Q: What does SevenNet-l3i5+D3(BJ) (machine-learned potential) give for triclinic C₂₂H₁₈Cl₂N₂Pd (P1̄)?
A: The volume per atom is 9.7 A^3/atom.
Measurements on it find a volume of 10.53 Å³/atom (200 K, diffraction).

Q: What does PET-OMat-S (machine-learned potential) give for rhombohedral tantalum titanium carbide (Ta₄TiC₅) (R3̄m)?
A: The volume per atom is 11.0 A^3/atom.

Q: What does r2SCAN meta-GGA give for Li7Mg5Ni4Ag2 (Cm)?
A: The volume per atom is 15.0 A^3/atom.

Task: estimate the MACE-MPA-0 (machine-learned potential) result for tetragonal La-Ni-Zn-Ga compound La₂Ni₄ZnGa₃ (P4̄m2) (-2.4% uniaxial strain along [110]).
Answer: volume per atom 17.7 A^3/atom

Q: What does PBEsol+SOC give for trigonal Ca-Pd-Au-In compound Ca₂PdAu₃In₂ (P3m1) (at 2 GPa)?
A: The volume per atom is 20.6 A^3/atom.

Task: estimate the mBEEF result for monoclinic cesium gold copper telluride (Cs₂AuCuTe₂) (C2/m).
Answer: volume per atom 45.1 A^3/atom

Q: What does DFT (PBEsol) give for tetragonal Fe-Pt compound FePt₃ (P4/mmm)?
A: The volume per atom is 14.3 A^3/atom.
Measurements on FePt3 (Pm-3m) find a volume of 14.42 Å³/atom (diffraction).

Q: What does HSE06 hybrid DFT give for orthorhombic hafnium titanium tungsten silicide (HfTiW₂Si₂) (Amm2)?
A: The volume per atom is 15.7 A^3/atom.

Task: estimate the MACE-MPA-0 (machine-learned potential) result for orthorhombic Y-Lu-Pt-In compound YLuPt₂In₄ (Amm2).
Answer: volume per atom 22.1 A^3/atom

Q: What does PET-OMat-S (machine-learned potential) give for orthorhombic Pd-Ni-Cu-In compound PdNi₂CuIn₂ (Cmmm)?
A: The volume per atom is 17.5 A^3/atom.

Task: estimate the SevenNet-0 (machine-learned potential) result for PrSCl (P4/nmm).
Answer: volume per atom 23.2 A^3/atom

Q: What does DFT (PBEsol) give for tetragonal Ba-Mg-Ag-Sn compound Ba₂MgAg₃Sn₄ (P4̄m2)?
A: The volume per atom is 26.2 A^3/atom.

Task: estimate the PET-OMAD-S (machine-learned potential) result for tetragonal Pb₄SbAsBr₂ (I4̄m2) (+1.5% biaxial strain in the (001) plane).
Answer: volume per atom 32.0 A^3/atom

Task: estimate the DFT (PBEsol) result for cubic Eu-Co-Zn compound EuCoZn₃ (Pm3̄m).
Answer: volume per atom 18.8 A^3/atom

Q: What does MACE-MPA-0 (machine-learned potential) give for UAsS (P4/nmm)?
A: The volume per atom is 20.0 A^3/atom.
As measured, UAsS (P4/nmm) has a volume of 20.18 Å³/atom (diffraction).

Task: estimate the r2SCAN meta-GGA result for trigonal HgCd₅S₂Te₄ (P3m1).
Answer: volume per atom 31.7 A^3/atom